DFT results

1. CaSnO3 [No. 148]: HSE06 volume 13.3 Å³/atom; vs measured: volume = 13.29 Å³/atom (diffraction)
2. Fe8Ni [No. 12]: r2SCAN volume 11.6 Å³/atom
3. InBi [F-43m]: r2SCAN+rVV10 volume 37.8 Å³/atom; vs measured: InBi (P4/nmm): volume = 29.88 Å³/atom (diffraction)
4. Cs2SnO3 [No. 63]: HSE06 volume 21.5 Å³/atom
5. Hg2BeTe3 [No. 9]: r2SCAN+rVV10 volume 29.9 Å³/atom
6. AlTi6GeN4 [P-6m2], no spin: r2SCAN volume 11.7 Å³/atom
7. Pd3Pt2Sb [No. 65]: r2SCAN volume 15.8 Å³/atom
8. CdZnGe2As4 [No. 82]: HSE06 volume 24.0 Å³/atom
9. Ni16Sn15AsO48 [R3]: r2SCAN+U volume 11.1 Å³/atom
10. Zr5SiSb3 [No. 193]: r2SCAN+rVV10 volume 20.8 Å³/atom
11. HgCd3S4 [No. 215]: r2SCAN+rVV10 volume 25.1 Å³/atom
12. CeGeO4 [I41/a]: HSE06 volume 11.9 Å³/atom
13. HfSnTe4 [Cmc21]: vdW-DF3-opt2 volume 31.1 Å³/atom
14. LuY17Ir6O36 [No. 1]: r2SCANh volume 13.6 Å³/atom
15. Bi7RhSb24S48 [No. 8]: r2SCAN+rVV10 volume 24.8 Å³/atom
16. MnFeB2 [P21/m]: r2SCAN volume 8.2 Å³/atom
17. Nb3SeS3 [No. 11]: r2SCAN+rVV10 volume 19.7 Å³/atom
18. Mg2Si [No. 62]: r2SCAN volume 19.4 Å³/atom; vs measured: Mg2Si (Fm-3m): volume = 21.22 Å³/atom (diffraction)
19. C6N16 [No. 176]: r2SCAN volume 12.9 Å³/atom; vs measured: volume = 12.27 Å³/atom (190 K, diffraction)
20. GeSi2Se6 [C2/c]: r2SCAN+rVV10 volume 26.0 Å³/atom
21. Ca3Ti2O7 [I4/mmm]: r2SCAN volume 12.0 Å³/atom
22. ZnSn2As3 [No. 9]: r2SCAN volume 27.4 Å³/atom
23. NaHf4N5 [No. 87]: r2SCAN volume 11.6 Å³/atom
24. Cr3TeI7 [P3m1]: r2SCAN+rVV10 volume 32.4 Å³/atom